DFT results

Q: What does r2SCAN meta-GGA give for L12 NbZn3?
A: The phonon-limited resistivity at 300 K along the best direction in r2SCAN is 11.73 μΩ cm, the ratio of the highest to the lowest resistivity by direction in r2SCAN is 1, the phonon-limited resistivity at 77 K by Ziman's formula is 1.61 μΩ cm, the rise of the phonon-limited resistivity with temperature at 300 K in r2SCAN is 0.37 % per K, the Drude lifetime of the electrons at 300 K in r2SCAN is 19.6 fs and the plasma energy in r2SCAN is 4.61 eV.

Task: estimate the phonons alone in PBEsol, at 300 K result for Bi1 Te1 Th1 in I4/mmm, tetragonal.
Answer: mean free path of electrons at 300 K 8.4 nm

Task: estimate the r2SCAN meta-GGA result for B4 C1 Mo1 Re2 in P3m1, trigonal.
Answer: formation energy -0.34 eV/atom

Task: estimate the r2SCAN+rVV10 with independent particles and HSE06's gap, at 589 nm result for Ba1 Be1 S2 in I-4m2, tetragonal.
Answer: birefringence at 589 nm, if that lies below the direct gap 0.049 and refractive index at 589 nm, if that lies below the direct gap 2.50

Q: What does r2SCAN meta-GGA give for Cd1 Na1 Sb1 in Pnma, orthorhombic (temperature: 600, doping: 20)?
A: The two-signed Seebeck coefficient at 600 K is 209 μV/K.

Measurements on ZrNBr (Pmmn) find a volume of 21.37 Å³/atom (diffraction).
Q: What does r2SCAN+rVV10 give for FeOCl-type ZrNBr?
A: The volume is 21.5 Å³/atom.

Task: estimate the r2SCAN, of the electrons alone, at long wavelengths result for αII-VO(PO4).
Answer: refractive index 2.063 and birefringence 0.283

Task: estimate the r2SCAN meta-GGA result for ordered NaBa0.75Sr0.25H3 in Pm, monoclinic.
Answer: density 3.09 g/cm³, energy above competing phases 35 meV/atom and cohesive energy 2.48 eV/atom